First-principles data

Crystal; Space group; Case; Functional; Remark; Result; experimental value
double perovskite Ba2CdWO6; Fm-3m; -; PBEsol; -; lowest optical phonon at the zone centre (negative if imaginary) -106.0 cm⁻¹; -
W2IrCu; Pmm2; -; PBEsol; -; energy of formation 0.00 eV per atom; -
wurtzite ZnO; -; -1% axial strain in the [0001] direction; HSE06@PBE; -; computed band gap 2.60 eV; unstrained ZnO (P63mc): band gap = 3.37 eV (300 K)
ZrWSi2; P-6m2; -; PET-OMat-S (machine-learned potential); -; energy of formation -0.21 eV per atom; -
zincblende GaP; -; -; GLLB-SC; -; computed band gap 2.53 eV; band gap = 2.26 eV (approximate)
Ga3AlP4; P-4m2; -; PBEsol; -; volume 20.2 Å³ per atom; -
hexagonal NbB2; -; -2% axial strain in the [11-20] direction; PBEsol; -; "density of states within about 0.2 eV of the Fermi level 0.342 states/eV per atom; mean Fermi velocity 8.259 10⁵ m/s; Drude plasma energy (mean over directions) 8.704 eV; resistivity times mean free path, ρλ (mean over directions) 5.837 10⁻¹⁶ Ω m²; energy relative to the unstrained cell 6.250 meV/atom; uniaxial stress, positive in tension -11.16 GPa"; -
alpha-ThSi2-type CaSi2; -; -; PET-OMAD-S (machine-learned potential); without LO-TO splitting; top optical phonon 478 cm⁻¹; CaSi2 (layered Zintl phase, R-3m): highest zone-centre phonon = 415 cm⁻¹ (powder, Raman spectroscopy)
fluorite CdF2; Fm-3m; +2.25% biaxial strain in the (001) plane; PBEsol; -; volume 13.3 Å³ per atom; unstrained CdF2 (Fm-3m): volume = 13.03 Å³/atom (diffraction)
Hf2NbCN2; P3m1; -; PET-OMAD-S (machine-learned potential); -; lowest optical phonon at the zone centre (negative if imaginary) 103.9 cm⁻¹; -
Sr2ZnN2; I4/mmm; -; GW (G₀W₀@PBE); -; computed smallest direct gap 1.680 eV; -
HfSiC2; P3m1; -; PBE; -; mean electron mass 0.35 electron masses; -
hcp Ti; -; -; PBEsol; -; volume 16.7 Å³ per atom; volume = 17.64 Å³/atom (diffraction)
AuCu3-type YIn3; -; under 4 GPa; PW91; doubtful; mean Fermi velocity 6.918 10⁵ m/s; -
Fe; Fm-3m; -; EAM (force field); -; volume 11.9 Å³ per atom; Fe (Im-3m): volume = 11.78 Å³/atom (298 K, diffraction)
CaAlSiH; P3m1; -3% (0001) biaxial strain; PBEsol; -; "hole mass (harmonic mean over directions) 0.297 m_e; shear modulus (Hill average) 43.98 GPa; Young's modulus (Hill average) 108.5 GPa; elastic constant C11 179.9 GPa; elastic constant C12 66.00 GPa"; -
NbRuN; P4/nmm; -; PBEsol; -; volume 11.8 Å³ per atom; -
GaBNP; P3m1; -3% (0001) biaxial strain; PBEsol; -; computed smallest direct gap 0.437 eV; -
zinc-blende AlP; F-43m; -0.8% biaxial strain in the (110) plane; r2SCAN+D3(BJ); -; "energy relative to the unstrained cell 1.517 meV/atom; mean in-plane stress, positive in tension -1.544 GPa"; -
α-Sn; Fd-3m; -; r²SCAN; -; energy relative to the β-tin structure -121.8 meV/atom; -
IrAgCu2; P3m1; -; PET-OMAD-S (machine-learned potential); -; lowest optical phonon at the zone centre (negative if imaginary) 55.98 cm⁻¹; -
CaF2; Fm-3m; -; PBEsol; without LO-TO splitting; top optical phonon 320 cm⁻¹; highest zone-centre phonon = 320 cm⁻¹ (fluorite, Raman spectroscopy)
TiAl3; P4/mmm; -; rSCAN; -; "density of states within about 0.2 eV of the Fermi level 0.693 states/eV per atom; mean Fermi velocity 4.081 10⁵ m/s"; -
bcc Na; -; -; PBEsol; -; "density of states within about 0.2 eV of the Fermi level 0.458 states/eV per atom; mean Fermi velocity 10.71 10⁵ m/s; shear modulus (Hill average) 2.73 GPa; Young's modulus (Hill average) 7.32 GPa; elastic constant C11 8.64 GPa; elastic constant C12 7.29 GPa"; shear modulus = 2.52 GPa (bcc), Young's modulus = 6.8 GPa (bcc), C11 = 7.3 GPa (cubic, single crystal, 298 K, adiabatic), C12 = 6.22 GPa (bcc, single crystal)